Calculated properties

[HSE06 hybrid DFT] As2 Ca4 Te3 Zn2 [No. 164]: theoretical least direct gap = 1.09 eV
[HSE06 hybrid DFT] Al5 As3 S3 [No. 24]: theoretical least direct gap = 2.62 eV, theoretical band gap with spin-orbit coupling = 2.50 eV
[HSE06 hybrid DFT] Bi1 O3 Rb3 [No. 198]: theoretical least direct gap = 4.31 eV
[HSE06 hybrid DFT] Hf1 O6 Sn2 [No. 65]: theoretical least direct gap = 3.39 eV, theoretical band gap with spin-orbit coupling = 3.39 eV
[HSE06 hybrid DFT] Ge1 S6 Zn4 [No. 9]: theoretical least direct gap = 2.54 eV, theoretical band gap with spin-orbit coupling = 2.53 eV, density = 3.86 g/cm³, energy above competing phases = 97 meV/atom
[HSE06 hybrid DFT] As1 Bi1 Li1 Na1 Sr4 Te2 [No. 59]: theoretical least direct gap = 1.68 eV, theoretical band gap with spin-orbit coupling = 1.28 eV
[r2SCAN meta-GGA] I2 Lu1 O2 Sm1 [No. 99] (remark: 4f levels left out): theoretical least direct gap = 4.04 eV
[HSE06 hybrid DFT] Cs2SiSb2 [C2/c]: theoretical least direct gap = 1.59 eV, theoretical band gap with spin-orbit coupling = 1.24 eV
[HSE06 hybrid DFT] InGaN2 [P3m1]: theoretical least direct gap = 0.79 eV, theoretical band gap with spin-orbit coupling = 0.78 eV [expt.: In0.5Ga0.5N (alloy, wurtzite, P63mc): band gap = 1.75 eV (film, 295 K, optical absorption)]
[r2SCAN+rVV10] AsPSe3 [P21/c]: theoretical least direct gap = 1.96 eV
[HSE06 hybrid DFT] Na2 Se5 Si2 [No. 63]: theoretical least direct gap = 3.54 eV, theoretical band gap with spin-orbit coupling = 3.46 eV
[HSE06 hybrid DFT] AgMgZnAlTe4 [I-4]: theoretical least direct gap = 2.44 eV, theoretical band gap with spin-orbit coupling = 2.21 eV